First-principles data

1. PdCu5(100) surface (#65), 3.7 Å thick film: r²SCAN+SOC WF 4.80 eV
2. Nb4ZnAlC2 (#187): HSE12s average DOS within approximately ±0.4 eV of the Fermi level 0.367 states/eV per atom
3. Mg3VO4 (#13): BEEF-vdW calculated largest gap near EF 1.511 eV, calculated energy separation between the highest filled and lowest empty states 1.511 eV
4. V2O3(100) surface (#12), 14.9 Å thick film: r2SCAN surface energy σ 1.26 J m-2
5. ordered BaGa1.5Al0.5 (#69), lanthanum substituting for barium (next to 4 Al and 8 Ga), site fraction 1/8: HSE06 substitutional energy -0.50 eV
6. ordered Hg0.5Zn0.5Te (#1), neutral mercury monovacancy (site 2 of 3), supercell size: 24 atoms: HSE06 calculated largest gap near EF 1.062 eV, calculated energy separation between the highest filled and lowest empty states 0.000 eV
7. Zr3CuAl3Si2 (P31m), Pb substituting for Al, 1 in 9: PBEsol average DOS within approximately ±0.4 eV of the Fermi level 0.421 states/eV per atom
8. ordered Ba0.5Sr0.5Ni2Zn3 (#38): vdW-DF2 (remark: doubtful: it includes the strain energy of another functional's geometry) mixing energy relative to SrNi2Zn3 and BaNi2Zn3 in the Cmcm structure 3.473 meV atom⁻¹
9. CoRh2SeS3 (#166): PBEsol E_form -0.51 eV atom⁻¹
10. SnS2(110) surface (#122), 6.1 Å thick film: GLLB-SC calculated lowest direct bandgap 2.524 eV [experiment: bulk SnS2 (P-3m1): smallest direct gap = 2.88 eV (optical measurement)]
11. Zr8NO2 (#164): HSE06 average DOS within approximately ±0.4 eV of the Fermi level 0.580 states/eV per atom
12. Ba2VSeS3 (P21): PET-OMat-S (machine-learned potential) transverse acoustic velocity vT in polycrystalline form 1.691 km s⁻¹, θD from elastic constants 182.3 K